First-principles data

ScBi2SbTe6, Ga_Bi (site 2 of 2) in a sheet, 1 in every 4 substituted | DFT-PBE (remark: doubtful) | electron affinity 4.22 eV
wurtzite BN, zinc-for-boron substitution, 1 out of 24 | WC (remark: doubtful: it includes the strain energy of another functional's geometry) | substitution energy 6.92 eV
Si5P6O25 (R-3, #148) | PW91 | calculated widest gap near the Fermi level 5.634 eV | calculated gap between filled and empty levels 5.634 eV
zirconium vanadium cobalt silicide (ZrVCoSi2) (I-4m2, #119) | PET-OMat-S (machine-learned potential) | formation energy -0.57 eV/atom
rock-salt PbSe (Fm-3m) | DFT-PBEsol | volume 28.5 Å³/atom [experiment: volume = 28.71 Å³/atom (diffraction)]
Bi3SbTe6 (Cm), sheet, 1 layer | r2SCAN+D4 | electron effective mass 0.11 m_e
ordered Mg0.25Cd0.25Zn0.5S (R3m, #160), Al_Zn (site 1 of 2), 1 in every 8 substituted | DFT-PBE | calculated widest gap near the Fermi level 1.872 eV | calculated gap between filled and empty levels 0.000 eV
(100)-oriented HfSiTe surface (P4/nmm, #129), 3.7 Å thick | DFT-r2SCAN | work function 4.43 eV